Calculated properties

| crystal | space group | system | method | remark | result | experimental value |
|---|---|---|---|---|---|---|
| zinc-blende aluminum antimonide | - | (110) face, 15.4 Å film | rSCAN | - | calculated lowest direct band-gap energy E_dir 1.512 eV | bulk AlSb (F-43m): smallest direct gap = 2.3 eV |
| full-Heusler AlMn₂V | - | Ga atom occupying an Al lattice site (Ga(Al)), 12.5% Ga | DFT-PBEsol | doubtful | lattice constant a 5.739 Å; ⟨dNN⟩ (dopant site, 8-fold coordination) 2.490 Å; ΔV_atom/V_atom -0.044 % | - |
| WGeSi | I4mm | - | DFT-PBEsol | - | single-crystal elastic constant C44 177.1 GPa | - |
| fcc silver | - | - | PBE+D3(BJ) | doubtful | D(E) averaged from about 0.2 eV below to about 0.2 eV above EF 0.265 states/eV per atom | - |
| MgCdB4H16 | Cmm2 | - | mBJ | - | electron effective mass m* 0.81 m₀ | - |
| Mo2Te3S | Cm | sheet, 2 layers | DFT (LDA) | - | calculated energy gap 0.6 eV | - |
| AlN (aluminum nitride) | F-43m | - | DFT-r2SCAN | doubtful: it includes the strain energy of another functional's geometry | formation energy -1.6 eV per atom | AlN (P63mc): formation enthalpy = -311.1 kJ/mol (high-temperature oxide melt drop solution calorimetry) |
| In2Al3Sb5 | R3m | Si substituting for In (site 1 of 2), 25% Si | DFT-PBEsol | - | calculated HOMO-LUMO gap 0.000 eV | - |
| ordered W₀.₇₅Mo₀.₂₅STe₀.₂₅Se₀.₇₅ | Pm | - | HSE06@PBE | - | calculated energy gap 1.1 eV | - |
| NbS2 | P63/mmc | sheet, 3 layers | PBE+D3(BJ) | - | average nearest-neighbor distance 2.468 Å; thickness d from the bottommost to the topmost atom 14.74 Å; mean interlayer distance 5.798 Å | - |
| MnTe (manganese telluride) | - | (110)-cut slab, about 10 Å thick | DFT-PBEsol | not the ground state | electron work function 4.0 eV | - |
| Cu₂AuAsS₄ | P-42m | Mg atom occupying an Au lattice site (Mg(Au)), 1 in 4 | DFT-PBE | - | ΔE_sub -2.9 eV | - |
| FeTa₂O₆ (iron(II) tantalate) | P4₂/mnm | (100) face, 7.2 Å film | DFT-HSE06 | - | EA 4.7 eV | - |
| body-centered cubic niobium | - | (001) face, 9.9 Å film | rev-vdW-DF2 | doubtful: it includes the strain energy of another functional's geometry | surface energy σ 2.6 J m-2 | Nb (Im-3m): mean surface energy = 2.21 J/m² (at melting point, in vacuum, zero creep) |
| MnP-type IrSi | Pnma | Ga substituting for Si, 1 in 16 | DFT-PBE | - | D(E) averaged from about 0.4 eV below to about 0.4 eV above EF 0.379 states/eV per atom | - |
| ordered Ga₀.₂₅Al₀.₇₅As | Cm | (010) face, 4.0 Å film | DFT-r2SCAN | - | ionization energy 5.9 eV | - |
| rhombohedral bismuth | - | (0001) face, 7.8 Å film | DFT-PBEsol | - | surface energy σ 0.3 J m-2 | Bi (phase not stated): mean surface energy = 0.55 J/m² (523 K, approximate value) |
| CoPtSi2 | P21 | - | DFT-PBE | - | D(E) averaged from about 0.2 eV below to about 0.2 eV above EF 0.404 states/eV per atom | - |
| ordered In₀.₂₅Ga₀.₂₅Al₀.₅N | P3m1 | (11-20) face, 8.1 Å film | DFT-PBE | - | ionization energy 5.4 eV | - |
| BiMnSbTe₄ | R3m | - | HSE03 | - | calculated energy gap 0.3 eV | - |
| PtNiSi | F-43m | - | MACE-MPA-0 (machine-learned potential) | - | V/N 14 Å^3/atom | - |
| ZrSi5C6 | R3 | - | mBJ | - | calculated largest spacing between adjacent energy levels near the Fermi level 1.868 eV; calculated HOMO-LUMO gap 1.868 eV | - |
| ordered Ta₀.₅Nb₀.₅SeSI₂ | - | 2D slab | DFT-PBEsol | - | ionization energy 5.1 eV | - |
| ordered Hf₀.₂₅Zr₀.₂₅Ti₀.₅O₂ | P2 | - | BLYP | - | E_mix (ref. ZrTiO₄ and HfTiO₄, both P2/c) 0.089 meV per atom | - |